Simulation summary

According to DFT-r2SCAN, NaCl-type AlAs has a density of states within about 0.2 eV of the Fermi level of 0.349 states/eV per atom, a mean Fermi velocity of 7.430 10⁵ m/s and an energy relative to the wurtzite structure of 357.7 meV/atom.
At the PET-MAD-S 1.6 (machine-learned potential) level, SnSi3Ge4 (Cm) ((001) plane strained biaxially by -0.8%) shows an energy relative to the unstrained cell of 1.315 meV/atom and a mean in-plane stress, positive in tension of -1.195 GPa.
At the rev-vdW-DF2 level, B2NP (P-6m2) shows a volume of 12.3 Å³ per atom.
At the PET-OMat-S (machine-learned potential) level, NbWGe2Si2 (Amm2) shows a shear modulus (Hill average) of 124.9 GPa, a Young's modulus (Hill average) of 299.0 GPa, a Poisson's ratio (Hill average) of 0.197, a longitudinal speed of sound in a polycrystal of 6.143 km/s, a transverse speed of sound in a polycrystal of 3.774 km/s and an elastic Debye temperature of 501.8 K.
According to PET-OMAD-S+D3(BJ) (machine-learned potential), Nb2AsP (Pc) (at 12 GPa) has a volume of 14.9 Å³ per atom.
At the DFT-PBE level, Sr2TiRuO6 (I4/m) ((100) plane strained biaxially by -2.4%) shows a volume of 11.9 Å³ per atom.
According to PET-OMAD-S (machine-learned potential), zinc-blende AlN has a bulk modulus of 194 GPa. Experiment gives AlN (wurtzite, P63mc) a bulk modulus of 208 GPa.
At the DFT (LDA) level, Ca2TiSnO6 (P4/mmm) (remark: doubtful) shows a hole mass (harmonic mean over directions) of 1.118 m_e.
At the DFT-r2SCAN level, Pb2NbZrO6 (Fm-3m) shows a density of states within about 0.2 eV of the Fermi level of 0.393 states/eV per atom.
According to DFT-r2SCAN, rock-salt InAs has a density of states within about 0.2 eV of the Fermi level of 0.538 states/eV per atom, a mean Fermi velocity of 7.888 10⁵ m/s, a shear modulus (Hill average) of 32.52 GPa, a Young's modulus (Hill average) of 84.85 GPa, an elastic constant C11 of 146.9 GPa and an elastic constant C12 of 35.13 GPa. Measurements on InAs (F-43m) find a Young's modulus of 74 GPa. Measurements on InAs (zincblende, F-43m) find a shear modulus of 31.4 GPa (isotropic polycrystal average).
At the DFT-PBEsol level, CsBaI3 (Pm-3m) shows a Poisson's ratio (Hill average) of 0.338.
According to DFT (LDA), a 2D form of Ga4TeSeS2 (remark: doubtful) has an electron affinity of 4.57 eV.
According to DFT-PBEsol, β-tin Si (uniaxial strain ∥ [110]: +3%) has a volume of 15.2 Å³ per atom. In experiments on unstrained Si (Fd-3m), the volume is 20.02 Å³/atom (diffraction).
According to DFT-PBE, InAl2As3 (Cmc2_1) has a density of 4.303 g/cm³, a mean distance to the nearest neighbour of 2.510 Å, a lattice constant a of 12.43 Å, a lattice constant b of 7.179 Å, a lattice constant c of 6.809 Å and a mean distance from the As site to its first shell of neighbours of 2.483 Å.
At the DFT-PBE level, hexagonal close-packed Ru shows a lattice constant a of 2.720 Å, a lattice constant c of 4.295 Å, a density of 12.20 g/cm³, a mean distance to the nearest neighbour of 2.660 Å, a shortest distance from Ru to its first shell of neighbours of 2.660 Å and a longest distance from Ru to its first shell of neighbours of 2.720 Å. In the lab, Ru (P63/mmc) shows a = 2.704, c = 4.282 Å (hcp, 298 K) and a density of 12.41 g/cm³ (hexagonal, 293 K).
At the DFT-r2SCAN level, Sn3S2Se (P-3m1) (remark: doubtful: it includes the strain energy of another functional's geometry) shows a formation energy of -0.39 eV per atom.
According to DFT-r2SCAN, LiBiTe2 (R-3m) has a lowest optical phonon at the zone centre (negative if imaginary) of 41.17 cm⁻¹.
According to PBE+U, TiO2 (Fd-3m) ((001) plane strained biaxially by -2.4%) has a mean electron effective mass of 1.13 electron masses. Experiment gives unstrained TiO2 (anatase, I41/amd) an electron mass of 1 m_e (approximate).
At the DFT-PBEsol level, alpha-CsCrCl3 (FM spin arrangement) (remark: doubtful: it includes the strain energy of another functional's geometry) shows a formation energy of -1.42 eV per atom.
According to DFT-PBE, YInN2 (R-3m) has a volume of 14.0 Å³ per atom.
At the DFT-PBEsol level, L12 Fe3Au shows a density of 11.87 g/cm³, a mean distance to the nearest neighbour of 2.622 Å, a lattice constant a of 3.708 Å and a mean distance from the Fe site to its 12 nearest neighbours of 2.622 Å.
According to DFT-PBE, tetragonal WSi2 (uniaxial strain ∥ [001]: -3.6%) has a volume of 13.3 Å³ per atom. In experiments on unstrained WSi2 (I4/mmm), the volume is 13.48 Å³/atom (diffraction).
According to MACE-MPA-0 (machine-learned potential), IrCo2 (P3m1) (uniaxial strain ∥ [1-100]: +1%) has a volume of 12.5 Å³ per atom.
According to MACE-MPA-0+D3(BJ) (machine-learned potential), Li2TaNbO6 (C2/c) has a highest zone-centre vibration of the computed cell of 737.5 cm⁻¹ and an energy relative to the C2 order of 0.046 meV/atom.
According to MACE-MPA-0 (machine-learned potential), Ga2AlPAs2 (P3m1) has an elastic constant C44 of 33.78 GPa.
At the mBJ level, InGa3O6 (R3) (remark: doubtful) shows a hole mass (harmonic mean over directions) of 1.880 m_e.
According to DFT (LDA), CSi5N8 (I-4) has a calculated band gap of 2.14 eV.
According to DFT (LDA), MgCdZn4S6 (R3m) ((11-20) plane strained biaxially by -1%) has a mean electron effective mass of 0.18 electron masses.
According to DFT (LDA), Ni2PCl (P-4m2) has a volume of 14.5 Å³ per atom.
At the DFT-r2SCAN level, Ru2CoPtAl4 (Cmmm) shows a net magnetic moment of 0.06 μB per atom.
At the PET-OMAD-S (machine-learned potential) level, Ta5NbRu6 (C2/m) shows a lowest optical phonon at the zone centre (negative if imaginary) of 59.60 cm⁻¹.
According to DFT-PBE, Ba2ZrPbO6 (P4/mmm) ((110) plane strained biaxially by -0.5%) (remark: doubtful) has a hole mass (harmonic mean over directions) of 1.195 m_e.